At the DFT (r2SCAN) level, Sr2Nb2Se7 in Cmc21 shows a V/N of 28 A^3/atom.
At the DFT (r2SCAN) level, PbGeO4 in P-421m shows a V/N of 12 A^3/atom.
According to DFT (r2SCAN), Sr3SiCl2 in Immm has a V/N of 31 A^3/atom.
At the PET-OMat-S (machine-learned potential) level, NbTa5C6 in P-3m1 shows a V/N of 11 A^3/atom.
At the SevenNet-0 (machine-learned potential) level, HfZr2Ir6Pt3 in C2/m shows a V/N of 16 A^3/atom.
At the hybrid DFT (HSE06) level, chalcopyrite copper gallium diselenide (biaxial ε_∥ = +0.75%, (110) plane) shows a V/N of 22 A^3/atom. When unstrained CuGaSe2 (I-42d) is measured, the volume is 21.76 Å³/atom (293 K, diffraction).
At the DFT (PBEsol) level, KNaTiF6 in P312 shows a V/N of 17 A^3/atom.
At the PET-OMat-S (machine-learned potential) level, Cs2InBiIBr5 in P1 shows a V/N of 44 A^3/atom.
At the DFT (PBEsol) level, Ca2CuO3 in Immm (-1% biaxial strain in the (100) plane) shows a V/N of 12 A^3/atom. In the lab, unstrained Ca2CuO3 (Immm) shows a volume of 12.56 Å³/atom (diffraction).
According to DFT-LDA, Ca6SnPbNF in F-43m has a V/N of 22 A^3/atom.
At the r²SCAN+rVV10 level, GaAl3N3Sb in P3m1 shows a V/N of 14 A^3/atom.
According to hybrid DFT (HSE06), Mg2Pb3S4Se in R3m has a V/N of 30 A^3/atom.
At the MS0 level, wurtzite beryllium oxide shows a V/N of 7 A^3/atom. Measurements on it find a volume of 6.90 Å³/atom (diffraction).
At the DFT (r2SCAN) level, rhombohedral Ba2BiTaO6 (biaxial ε_∥ = -1%, (10-10) plane) shows a V/N of 16 A^3/atom.
At the DFT (r2SCAN) level, PbZn4Te2Se3 in Cm shows a V/N of 27 A^3/atom.
According to MS0, InAlBP3 in P3m1 has a V/N of 19 A^3/atom.
According to PET-MAD-S 1.6 (machine-learned potential), Ag2CdGeS2Te2 in Fmm2 has a V/N of 27 A^3/atom.
At the PET-MAD-S 1.6 (machine-learned potential) level, ZrIn3 in I4/mmm shows a V/N of 22 A^3/atom.
According to DFT-LDA, MgPb2SnSe4 in C2/m (at 1 GPa) has a V/N of 25 A^3/atom.
At the hybrid DFT (HSE06) level, MgSbS2Cl in C2/m shows a V/N of 23 A^3/atom.
According to hybrid DFT (HSE06), ZnBi2F8 in C2/m has a V/N of 15 A^3/atom.
At the r²SCAN+SOC level, Cd3Sc3As3SeS2 in Cm shows a V/N of 27 A^3/atom.
At the DFT (r2SCAN) level, RbGaAsH in P3m1 shows a V/N of 23 A^3/atom.
At the MACE-MPA-0 (machine-learned potential) level, Cd3HgSn4Se4 in P3m1 shows a V/N of 28 A^3/atom.
According to DFT (PBEsol), BiSbGeO5 in Cm has a V/N of 14 A^3/atom.
According to DFT-LDA, TaAu in Pm-3m (1 + 1 superlattice) has a V/N of 17 A^3/atom.
At the DFT (PBEsol) level, SnGe4C in I-4m2 shows a V/N of 20 A^3/atom.
At the BEEF-vdW level, Ga3BP4 in R3m (-2% uniaxial strain along [0001]) shows a V/N of 18 A^3/atom.
At the N12 level, La4PAsSb2 in P2/m shows a V/N of 30 A^3/atom.
According to vdW-DF-cx, TiWB2 in Amm2 has a V/N of 10 A^3/atom.
At the MACE-MPA-0+D3(BJ) (machine-learned potential) level, MgHg3SeTe3 in Cm shows a V/N of 33 A^3/atom.
At the r²SCAN+D3(BJ) level, HgAsP in P3m1 shows a V/N of 25 A^3/atom.